La2Ir3GaSi4 (space group P-4m2, #115), at 1.5 GPa
functional: r2SCAN
cell volume per atom: 17.8 Å^3/atom

BaAs2O6 (space group C2/c), +0.75% uniaxial strain along [001]
functional: HSE06
cell volume per atom: 14.3 Å^3/atom

Ba2SrWO6 (space group C2/m, #12), +0.75% biaxial strain in the (010) plane
functional: LDA
cell volume per atom: 15.4 Å^3/atom

IrB (space group Cmcm, #63), +1.5% biaxial strain in the (010) plane
functional: HSE06
cell volume per atom: 11.4 Å^3/atom

PdAgSn (space group P4mm), at 4 GPa
functional: PBEsol
cell volume per atom: 17.2 Å^3/atom

CS2 (space group R-3c, #167)
functional: r2SCAN+rVV10
cell volume per atom: 25.7 Å^3/atom

Sr3Al2O6 (space group I4/mmm, #139), +2.4% biaxial strain in the (100) plane
functional: r2SCAN
cell volume per atom: 13.2 Å^3/atom

Ba3Ti2O3S4 (space group P63)
functional: CHGNet 0.3.0 (machine-learned potential)
cell volume per atom: 23.4 Å^3/atom

NbMo2S3Te2Se (space group Cm, #8)
functional: r2SCAN+D3(BJ)
cell volume per atom: 21.4 Å^3/atom

Ga2InPAs2 (space group P3m1, #156), +3% biaxial strain in the (0001) plane
functional: GFN1-xTB (tight binding)
cell volume per atom: 25.2 Å^3/atom

eta2-AlCu, +2.25% biaxial strain in the (001) plane
functional: BLYP
cell volume per atom: 15.1 Å^3/atom
observed: unstrained AlCu (C2/m): volume = 14.03 Å³/atom (diffraction)

LiYBr4 (space group P2/m, #10), +2% uniaxial strain along [010]
functional: rev-vdW-DF2
cell volume per atom: 29.6 Å^3/atom

BaSrGa2F10 (space group Imm2, #44)
functional: SevenNet-l3i5 (machine-learned potential)
cell volume per atom: 16.7 Å^3/atom

Ge3S2Te4 (space group P3m1, #156), -0.5% biaxial strain in the (0001) plane
functional: rev-vdW-DF2
cell volume per atom: 24.8 Å^3/atom

WPt5 (space group P4/mmm), at 4 GPa
functional: PET-OMat-S (machine-learned potential)
cell volume per atom: 15.4 Å^3/atom

TiSi2O6 (space group C2, #5)
functional: PBEsol
cell volume per atom: 14.8 Å^3/atom

Mn6NiAl (space group Pm-3, #200)
functional: PBEsol
cell volume per atom: 10.7 Å^3/atom

TaHfC2 (space group C2/m, #12)
functional: r2SCAN
cell volume per atom: 11.7 Å^3/atom

CO2 (space group R-3m, #166), at 1.5 GPa
functional: PBEsol+D4
cell volume per atom: 12.8 Å^3/atom
observed: CO2 (Pa-3) at ambient pressure: volume = 14.82 Å³/atom (150 K, diffraction)

NiCo6Ag (space group P4/mmm, #123), at 9 GPa
functional: r2SCAN
cell volume per atom: 11.1 Å^3/atom

VTaMnGe (space group F-43m, #216)
functional: SOGGA
cell volume per atom: 13.6 Å^3/atom

Ba4Mg3Li (space group P4/mmm)
functional: AM05
cell volume per atom: 40.4 Å^3/atom

Ag3Ni2F7 (space group I4/mmm, #139), at 16 GPa
functional: r2SCAN
cell volume per atom: 11.4 Å^3/atom

HgZn3S2Se2 (space group R3m)
functional: HSE06
cell volume per atom: 22.9 Å^3/atom